Comparing methods with experiment: lattice constant a

HfSb (P213). Calculations give 5.562 Å with DFT (PBEsol) and 5.611 Å with DFT (r2SCAN). Experiment gives 5.59 Å (FeSi type (B20)).

LaIr2Ge2 (P4/nmm). Calculations give 4.289 Å with DFT (r2SCAN). Experiment gives 4.273 Å (CaBe2Ge2 type).

LuOs3B2 (P6/mmm). Calculations give 5.49 Å with DFT (r2SCAN) and 5.472 Å with DFT (PBEsol). In the lab it is 5.461 Å (polycrystal, powder XRD).

NaLaSe2 (R-3m). Calculations give 4.329 Å with DFT (PBEsol), 4.364 Å with hybrid DFT (HSE06) and 4.371 Å with DFT (r2SCAN). Measurements give 4.348 Å (α-NaFeO2 type, hexagonal axes).

EuZnSi (P63/mmc). Calculations give 4.189 Å with DFT (PBEsol). In the lab it is 4.302 Å (diffraction).

NdTlS2 (R-3m). Calculations give 4.108 Å with DFT (PBEsol). In the lab it is 4.129 Å (diffraction).

LaRhSn (P-62m). Calculations give 7.41 Å with DFT (PBEsol) and 7.522 Å with DFT (r2SCAN). Experiment gives 7.479 Å (ZrNiAl type, X-ray powder diffraction) and 7.487 Å (powder X-ray diffraction).

Hf2Se (P63/mmc). Calculations give 3.444 Å with DFT (r2SCAN). In the lab it is 3.44 Å (anti-2Ha-NbS2 type).